First-principles data

KNa3Co4F12 (Pm, No. 6) by PBE+U → maximum site-projected spin moment 2.770 Bohr magnetons
FeCoPtNi (Pmm2), +1.6% uniaxial strain along [010] by PBEsol → magnetization M 1.36 μ_B/atom; vs experiment: unstrained FeCoPtNi (alloy, Fm-3m): saturation moment per atom 1.452 μB (50 K, isothermal magnetization)
CoPd3Ge2Si2 (Pm, No. 6), under 6 GPa pressure by PBEsol → volume per atom 13.9 A^3/atom
tungsten disulfide (WS2), two-dimensional crystal by MACE-MPA-0 (machine-learned potential) (remark: without LO-TO splitting) → top zone-centre optical mode 421 1/cm
tungsten mononitride (WN) (P6_3mc, No. 186) by r²SCAN → elastic tensor component C13 255.1 GPa, elastic tensor component C33 685.9 GPa, elastic tensor component C44 63.24 GPa, VRH Poisson's ratio 0.401, aggregate compressional wave velocity VP 5.406 km s⁻¹, polycrystalline transverse sound velocity 2.202 km s⁻¹
Ti2S3Se (P3m1, No. 156), biaxial ε∥ = -1.5%, (0001) plane by rev-vdW-DF2 → near-Fermi-level density of states (DOS, window half-width ≈ 0.2 eV) 0.232 states/eV per atom, E_strain 4.439 meV atom⁻¹, average in-plane normal stress (+ tensile, − compressive) -2.347 GPa
YAgGe (P-62m, No. 189), ε = -3% along [11-20], all other strain components zero by PBE (remark: doubtful: the k-mesh, or the interpolation on it, may be too coarse) → near-Fermi-level density of states (DOS, window half-width ≈ 0.2 eV) 0.137 states/eV per atom
MgLa6Ga (P4/mmm, No. 123) by PET-OMAD-S (machine-learned potential) → shear modulus (VRH average) 12.73 GPa, E_VRH 34.05 GPa, elastic tensor component C11 49.85 GPa, elastic tensor component C12 30.59 GPa, elastic tensor component C13 25.63 GPa, elastic tensor component C33 50.11 GPa